DFT results

In5As2PSO2 [Pmm2]
functional: DFT-PBEsol
volume per atom: 25.6 Å³/atom

RuPbTeO6 [P312], at 5 GPa
functional: DFT-PBEsol
volume per atom: 13.4 Å³/atom

LiCuGa2S4 [I-4]
functional: DFT-HSE06
highest Γ-point phonon frequency of the simulation cell: 393.6 cm-1

ordered Hf0.5Zr0.5O2 [I-4m2], at 5 GPa
functional: PET-OMat-S (machine-learned potential)
Tr(κL)/3 at 300 K: 11.79 W/(m·K)
κ_lat ⊥ c at 300 K: 14.69 W/(m·K)
phonon thermal conductivity along the c-axis at 300 K: 5.987 W/(m·K)
orientation-averaged phonon thermal conductivity at 300 K for isotopically pure material: 11.85 W/(m·K)

germanium disulfide (GeS2) [I-42d], at 6 GPa
functional: DFT (LDA)
volume per atom: 18.8 Å³/atom
experimental value: GeS2 (I-42d) at ambient pressure: volume = 22.88 Å³/atom (diffraction)

vanadium disulfide (VS2) [R-3m], -1.6% biaxial strain parallel to (0001)
functional: r2SCAN+D3(BJ)
min. optical phonon freq. at Γ (imag. as negative): 259.1 cm-1

Al12Mn [Im-3]
functional: DFT-HSE06
theoretical VBM–CBM gap: 0.00 eV

Ga2InP3 [I-4m2], +3% biaxial strain parallel to (001)
functional: TPSS
theoretical direct band gap: 1.034 eV

Al3CuNbTa [R3m], +2% strain applied along the [1-100] axis
functional: vdW-DF3-opt2
E(ε) − E(0): 4.685 meV atom⁻¹
σ (uniaxial, tension positive): 5.342 GPa

ZrSnNa2S4 [P2/m]
functional: DFT-HSE06
theoretical VBM–CBM gap: 0.25 eV

Ba10LaMg [I4/mmm]
functional: LDA+U
theoretical VBM–CBM gap: 0.00 eV

Mg3CaSe4 [Cm], at 2 GPa
functional: HSEsol
theoretical VBM–CBM gap: 2.72 eV

AlCu4Sc [F-43m]
functional: MS-B86bl
formation enthalpy: -0.32 eV atom⁻¹

GaZn2Au [R3m]
functional: DFT-PBEsol
volume per atom: 17.1 Å³/atom

MoNb2Hf [P4/mmm], +3% [001]/[100] shear strain
functional: DFT (LDA)
density of states within about 0.2 eV of the Fermi energy: 1.225 states/eV per atom
avg. Fermi velocity vF: 4.150 10⁵ m/s

In3Ga5Sb8 [I-4m2]
functional: DFT-r2SCAN
volume per atom: 31.2 Å³/atom

Cd2BaO3 [P-3m1]
functional: PET-OMAD-S (machine-learned potential)
bulk modulus: 112 GPa

GaRbGeBrCl5 [P1]
functional: HSE12s
theoretical VBM–CBM gap: 3.85 eV

In2AuPd [P-3m1], -1.5% biaxial strain parallel to (0001)
functional: HSE12
density of states within about 0.2 eV of the Fermi energy: 0.383 states/eV per atom
avg. Fermi velocity vF: 9.995 10⁵ m/s
E(ε) − E(0): 3.695 meV atom⁻¹
average in-plane stress (tensile positive): -1.282 GPa

TaHf2CN2 [I4/mmm]
functional: DFT-r2SCAN
theoretical VBM–CBM gap: 0.00 eV

tin diselenide (SnSe2) [P63/mmc]
functional: DFT-r2SCAN
remark: doubtful
Im(ñ) at 589 nm: 1.742

GeGaAsS [P3m1]
functional: HSE06+D3(BJ)
remark: doubtful: it includes the strain energy of another functional's geometry
formation enthalpy: -0.40 eV atom⁻¹

Pt2MgYSb2 [P-4m2]
functional: PET-OMAD-S (machine-learned potential)
transverse wave speed cT in a polycrystalline solid: 2.062 km/s
elastic Debye temperature θD: 245.5 K

scandium oxyfluoride (ScOF) [Pnma]
functional: PET-OMAD-S (machine-learned potential)
bulk modulus: 138 GPa

Al4CuNi2Co [Pmmm]
functional: DFT-HSE06
density of states within about 0.2 eV of the Fermi energy: 0.304 states/eV per atom
G_Hill: 81.56 GPa
E_VRH: 209.9 GPa
Poisson's ratio (Voigt–Reuss–Hill average): 0.287
longitudinal wave speed cL in a polycrystal: 6.712 km/s
transverse wave speed cT in a polycrystalline solid: 3.671 km/s

CdNaCsSe2 [I-4m2]
functional: DFT-PBEsol
bulk modulus: 21 GPa

AlAgSiSe4 [I-4]
functional: PET-OMAD-S (machine-learned potential)
volume per atom: 23.7 Å³/atom

CdZn3W4O16 [P2], +1% biaxial strain in the (100) plane
functional: DFT-PBEsol
theoretical direct band gap: 2.967 eV

ZnNbTi2 [I4/mmm]
functional: PET-OMat-S (machine-learned potential)
remark: without LO-TO splitting
highest optical phonon frequency at Γ: 268 cm-1

MoZnSrBaO6 [F-43m]
functional: LDA+U
bulk modulus: 161 GPa

Al4Co [I4/mmm]
functional: PBEsol+DMFT
maximum PM-phase persistent d-shell moment: 0.142 Bohr magnetons
largest instantaneous d-electron local moment: 1.296 Bohr magnetons
quasi-particle mass in units of the bare band mass: 1.181

PdSiS4 [C2/m]
functional: r2SCAN+D3(BJ)
density ρ: 3.940 g/cm³
average nearest-neighbor distance: 2.304 angstrom
lattice parameter a: 11.41 angstrom
b-axis lattice constant: 3.360 angstrom
c-axis lattice parameter: 5.863 angstrom
conventional unit cell angle β: 99.99 degrees